Calculated properties

Q: What does r2SCAN meta-GGA give for SrPd2Sb (strontium palladium antimonide) (space group R-3m, #166)?
A: The unit-cell parameter a is 4.612 Å, the unit-cell edge length c is 15.53 Å, the mass density is 7.351 g/cc and the average nearest-neighbor distance ⟨dNN⟩ is 2.800 Å.

Task: estimate the r2SCAN meta-GGA result for Sc2ZrO (scandium zirconium oxide) (space group Cmmm, #65).
Answer: unit-cell parameter a 4.845 Å, cell length b 9.110 Å, unit-cell edge length c 3.190 Å, mass density 4.649 g/cc and average nearest-neighbor distance ⟨dNN⟩ 2.230 Å

Task: estimate the r²SCAN+D3(BJ) result for GaIn3S2Se2 (space group R3m, #160) (+2% (0001) biaxial strain).
Answer: unit-cell parameter a 3.953 Å, unit-cell edge length c 48.49 Å, mass density 4.830 g/cc, average nearest-neighbor distance ⟨dNN⟩ 2.557 Å, minimum first-shell distance around S 2.541 Å and longest S bond length in the first coordination shell 2.544 Å

Q: What does r2SCAN meta-GGA give for CsK3H4 (space group I4/mmm)?
A: The unit-cell parameter a is 5.916 Å, the unit-cell edge length c is 11.66 Å, the mass density is 2.068 g/cc, the average nearest-neighbor distance ⟨dNN⟩ is 2.847 Å, the minimum first-shell distance around Cs is 2.958 Å and the longest Cs bond length in the first coordination shell is 3.114 Å.

Task: estimate the r2SCAN meta-GGA result for CInTi2 MAX phase.
Answer: unit-cell parameter a 3.131 Å, unit-cell edge length c 14.14 Å, mass density 6.156 g/cc, average nearest-neighbor distance ⟨dNN⟩ 2.347 Å, minimum first-shell distance around Ti 2.122 Å and longest Ti bond length in the first coordination shell 2.122 Å
In the lab, it shows a = 3.134, c = 14.077 Å (polycrystal, X-ray diffraction) and a density of 6.2 g/cm³ (theoretical density from lattice parameters).

Task: estimate the r2SCAN meta-GGA result for Hg4Zn2S3Se3 (space group P3m1).
Answer: unit-cell parameter a 4.131 Å, unit-cell edge length c 20.66 Å, mass density 6.887 g/cc and average nearest-neighbor distance ⟨dNN⟩ 2.504 Å

Task: estimate the r2SCAN meta-GGA result for intermetallic Nb2MoCo (space group P4/mmm, #123) (uniaxial [001] strain of +3.6%).
Answer: unit-cell parameter a 3.166 Å, unit-cell edge length c 6.374 Å, mass density 8.854 g/cc, average nearest-neighbor distance ⟨dNN⟩ 2.742 Å, minimum first-shell distance around Mo 2.760 Å and longest Mo bond length in the first coordination shell 3.187 Å

Q: What does r2SCAN meta-GGA give for hexagonal OZr (space group P-62m, #189)?
A: The unit-cell parameter a is 5.284 Å, the unit-cell edge length c is 3.193 Å, the mass density is 6.918 g/cc, the average nearest-neighbor distance ⟨dNN⟩ is 2.184 Å, the minimum first-shell distance around O is 2.144 Å and the longest O bond length in the first coordination shell is 2.264 Å.

Task: estimate the r2SCAN meta-GGA result for HfO2 (hafnium oxide) (space group Pnma, #62) (remark: doubtful: two programs disagree under PBEsol).
Answer: unit-cell parameter a 10.52 Å

Q: What does r2SCAN meta-GGA give for Sc2S2Se (space group Immm) (-1% uniaxial strain along [001])?
A: The unit-cell parameter a is 3.774 Å, the cell length b is 5.128 Å, the unit-cell edge length c is 11.74 Å, the mass density is 3.405 g/cc, the average nearest-neighbor distance ⟨dNN⟩ is 2.591 Å and the minimum first-shell distance around Sc is 2.564 Å.

Task: estimate the r2SCAN meta-GGA result for intermetallic MnAl5 (space group P-62m, #189) (+1% (0001) biaxial strain).
Answer: unit-cell parameter a 4.704 Å, unit-cell edge length c 4.464 Å, mass density 3.685 g/cc, average nearest-neighbor distance ⟨dNN⟩ 2.633 Å, minimum first-shell distance around Mn 2.678 Å and longest Mn bond length in the first coordination shell 2.716 Å

Task: estimate the HSE06 hybrid DFT result for AuIrS2 (gold iridium sulfide) (space group R-3m, #166) (uniaxial [0001] strain of -2%).
Answer: unit-cell parameter a 3.618 Å, unit-cell edge length c 20.26 Å, mass density 9.832 g/cc, average nearest-neighbor distance ⟨dNN⟩ 2.294 Å, minimum first-shell distance around Au 2.272 Å and longest Au bond length in the first coordination shell 2.272 Å